DFT results

[rVV10] NS2O (space group P-1), at 2 GPa (remark: without LO-TO splitting): ω_max(Γ) = 1099 1/cm
[HSE] Heusler Co2MnGa (space group Fm-3m), +4.5% uniaxial strain along [111]: calculated bandgap energy = 0.0 eV [experimental value: unstrained Co2MnGa (L2_1 full Heusler, Fm-3m): band gap = 0 eV (metallic, no gap)]
[GGA-PBEsol] TiZn2Ir (space group P4/mmm): B0 = 173 GPa
[GGA-PBEsol] MgGa4P4S (space group R3m) (remark: doubtful): average high-frequency dielectric constant = 9.218, n_avg (long-wavelength limit, mean over directions) = 3.036
[PET-OMat-S+D3(BJ) (machine-learned potential)] ordered Ga0.2Sc0.8N (space group Imm2): B0 = 148 GPa
[HSE] ordered Ta0.2Nb0.8 (space group R-3m), using the TaMo4 cell parameters (remark: without LO-TO splitting): ω_max(Γ) = 239 1/cm
[GGA-PBEsol] WPtCu (space group I4mm): B0 = 259 GPa
[GGA-PBEsol] LaAsO4 (space group I41/amd): calculated bandgap energy = 4.0 eV
[mBEEF] Nb5Ru (space group P4/mmm), +1.6% [100] uniaxial strain, lateral dimensions fixed: calculated bandgap energy = 0.0 eV
[SCAN] RbNaZrF6 (space group P312): calculated minimum direct energy gap = 7.866 eV
[r²SCAN+rVV10] Mg2SiGeAs4 (space group I-4): cell volume per atom = 24 Å^3/atom
[GGA-PBEsol] MgAg2SiSSe3 (space group Cm) (remark: doubtful): direction-averaged hole mass mh (harmonic mean) = 0.728 m_e
[DFT-LDA] ordered VS1.5Te0.5 (space group P3m1): net magnetization = 0.0 μ_B/atom
[BEEF-vdW] ordered Pd4Sn0.5Ge0.5 (space group C2/m): cell volume per atom = 18 Å^3/atom
[HSE] WAlO4 (space group Cmmm), uniaxial [001] strain of -4.5%: near-Fermi-level density of states (DOS, window half-width ≈ 0.2 eV) = 0.084 states/eV per atom, strain energy Es = 27.89 meV atom⁻¹, applied uniaxial stress (σ > 0 for tension) = -20.82 GPa
[r²SCAN+rVV10] V5Ga (space group Cmmm), using the V5Si cell parameters: near-Fermi-level density of states (DOS, window half-width ≈ 0.2 eV) = 1.006 states/eV per atom